First-principles data

Calculations on Mn2CaSb2 (space group #164) with DFT-HSE06 yield a calculated band-gap energy of 0.99 eV. With DFT-r2SCAN, we obtain for CoFeCeB6 (space group #44) a cell volume per atom of 9.0 Å^3/atom. Calculations on SrAg2SiS4 (space group #121) with DFT-HSE06 yield a calculated band-gap energy of 1.75 eV. In the lab, it shows a band gap of 2.08 eV (tetragonal Ag2BaGeS4 type, powder, diffuse reflectance). With r²SCAN+U, we obtain for chromium ferrite (space group #36) a cell volume per atom of 9.7 Å^3/atom. Calculations on Tc2WCsAs3 (space group #11) with r²SCAN+rVV10 yield a cell volume per atom of 25.3 Å^3/atom. Calculations on dibarium ferrite (space group #166) with DFT-r2SCAN yield a D_calc of 5.22 g/cm³ and an energy of cohesion of 5.34 eV atom⁻¹. With optB86b-vdW, we obtain for RhSiI (space group P4/nmm) a magnetization M of 0.00 μB/atom. With DFT-PBE, we obtain for IrFe3Y2 (space group #166) a D_calc of 8.85 g/cm³, an energy above the convex hull of competing phases of 28 meV per atom, an energy of cohesion of 5.41 eV atom⁻¹ and a DOS at EF of 0.70 per eV per atom.